{"compound": "brownmillerite Sr₂In₂O₅", "system": "-1.6% (100) biaxial strain", "method": "r²SCAN", "average volume per atom [Å^3/atom]": 15.5, "measured": "unstrained Sr2In2O5 (Ima2): volume = 15.46 Å³/atom (diffraction)"}